First-principles data

At the PBE against the same mixture level, CoTiO5H3 in P1, triclinic (compare: mixture) shows a formation energy from competing phases (GGA-PBE) of 49 meV atom⁻¹.
According to r²SCAN, niobium cobalt gallium germanide (Nb5Co9Ga3Ge2) in R3m, rhombohedral has a heat of formation of -0.33 eV per atom.
According to the learned potential PET-MAD (on structures that it relaxed and DFT didn't), cesium lithium chloride (CsLiCl2) in P-4m2, tetragonal (ion: Li, by: vacancy) has an activation energy for Li vacancy hopping (machine-learned force field) of 0.21 eV.
According to DD-r2SCANH, KH3C2O6 in R-3, rhombohedral has a DD-r2SCANH minimum direct gap minus fundamental gap of 0.01 eV.
At the r²SCAN level, cesium tantalum telluride (Cs3TaTe4) in I-43m, cubic shows a volume per atom of 49.2 A^3/atom.
According to HSE06, potassium scandium telluride (KScTe2) in R-3m, rhombohedral has a volume per atom of 32.5 A^3/atom.
According to r2SCAN+U+rVV10, Tl2CoMnCl6 in P4/mmm has a net magnetic moment μ of 0.00 μ_B/atom.
According to r2SCAN+D4, SiH3(NH2) in Cmc21 has a volume per atom of 10.5 A^3/atom.
Experiment gives AgF2 (Pbca) a density of 5.942 g/cm³ (293 K). At the r²SCAN level, silver fluoride (AgF2) in C2/c, monoclinic shows a density of 5.24 g/cm^3, an energy above the lowest-energy combination of other phases of 54 meV atom⁻¹ and a cohesive energy per atom of 2.82 eV per atom.
According to r²SCAN, calcium zirconium cobalt silicide (CaZrCoSi) in P4/nmm, tetragonal has a heat of formation of -0.50 eV per atom.
According to rev-vdW-DF2, Y2GeI2 in R-3m, rhombohedral has a heat of formation of -1.29 eV per atom.
At the r²SCAN level, intermetallic Li3CaLa2Tl3 in Amm2, orthorhombic shows a volume per atom of 27.2 A^3/atom.
When MnBr2 (P-3m1) is measured, the formation enthalpy is -92 kcal/mol, or -1.33 eV/atom (298 K, from Mn(s) and liquid Br2, evaluated from literature data). At the r2SCAN+U+rVV10 level, MnBr2 in Cmcm shows a heat of formation of -1.18 eV per atom.
At the r2SCAN+rVV10 level, europium cadmium antimonide (EuCdSb2) in I4/mmm, tetragonal shows a volume per atom of 27.5 A^3/atom.
According to optB86b-vdW, MgPtI4 in P21/c has a volume per atom of 32.9 A^3/atom.
Measurements on Ti2TlC (P63/mmc) find a density of 8.59 g/cm³ (X-ray diffraction). At the r2SCAN+rVV10 level, Ti2TlC in P63/mmc shows a density of 8.57 g/cm^3, an energy above the lowest-energy combination of other phases of -46 meV atom⁻¹, a cohesive energy per atom of 5.69 eV per atom and a density of states at the Fermi level of 0.28 per eV per atom.
According to r²SCAN, U2LuSbO4 in P4/mmm, tetragonal has a density of 10.50 g/cm^3, an energy above the lowest-energy combination of other phases of 15 meV atom⁻¹ and a cohesive energy per atom of 6.70 eV per atom.
According to r²SCAN, sodium copper cobalt sulfide (Na4CuCoS4) in I222, orthorhombic has a computed lowest direct bandgap of 0.48 eV.
At the r2SCAN+D4 level, zirconium niobium telluride (ZrNb2Te6) in P-31m, trigonal (remark: the magnetic order is undecided) shows a site magnetic moment (max.) of 0.41 μ_B, a magnetisation μ_0M of 0.00 T, a Fermi-level spin polarization magnitude of 0.0 % and a magnetic energy difference ΔE = E_other − E_FM (lowest-energy other order) of -4 meV per magnetic atom.
When As2O3 (P21/c) is measured, the volume is 15.41 Å³/atom (diffraction). At the r2SCAN+D4 level, As2O3 in Pc, monoclinic shows a volume per atom of 17.5 A^3/atom.
At the DD-r2SCANH with spin-orbit coupling level, gallium hafnium sulfide (GaHfS3) in P3m1, trigonal shows a computed band gap of 1.72 eV.
According to HSE06, barium lead cerium oxide (Ba2PbCeO6) in I4/m, tetragonal has a computed lowest direct bandgap of 3.76 eV.
According to PBE, MgCrB2O6 in R-3, rhombohedral has a site magnetic moment (max.) of 1.77 μ_B, a magnetisation μ_0M of 0.26 T, a Fermi-level spin polarization magnitude of 100 % and a magnetic energy difference ΔE = E_other − E_FM (lowest-energy other order) of 20 meV per magnetic atom.
According to r2SCAN+U, silver cobalt fluoride (Ag3CoF6) in C2/m, monoclinic has a density of 5.43 g/cm^3.
According to r²SCAN, potassium cadmium arsenide (KCd4As3) in R-3m, rhombohedral has a heat of formation of -0.35 eV per atom.
At the r²SCAN level, Mn8Zn5Al3 in Pm-3m shows a site magnetic moment (max.) of 3.60 μ_B, a magnetisation μ_0M of 1.44 T, a Fermi-level spin polarization magnitude of 38 % and a magnetic energy difference ΔE = E_other − E_FM (lowest-energy other order) of 4.8 meV per magnetic atom.
According to r2SCAN+rVV10, CoRh2Se4 in Fd-3m has a net magnetic moment μ of 0.00 μ_B/atom.
At the r²SCAN level, lanthanum manganese gallium germanide (La2Mn2GaGe3) in I-4m2, tetragonal shows a site magnetic moment (max.) of 3.76 μ_B, a magnetisation μ_0M of 0.00 T, a Fermi-level spin polarization magnitude of 1 % and a magnetic energy difference ΔE = E_other − E_FM (lowest-energy other order) of -114 meV per magnetic atom.
According to r2SCAN+rVV10, indium aluminum phosphide (InAlP2) in P-4m2, tetragonal has a heat of formation of -0.53 eV per atom.
At the r²SCAN level, fully lithiated graphite (LiC6) shows a net magnetic moment μ of 0.00 μ_B/atom.
At the r²SCAN level, EuSbSiO6 in P312, trigonal shows a volume per atom of 12.0 A^3/atom.
According to r2SCAN+rVV10, cesium chromium sulfide (Cs2CrS2) in Ibam, orthorhombic has a site magnetic moment (max.) of 3.17 μ_B, a magnetisation μ_0M of 0.00 T and a magnetic energy difference ΔE = E_other − E_FM (lowest-energy other order) of -135 meV per magnetic atom.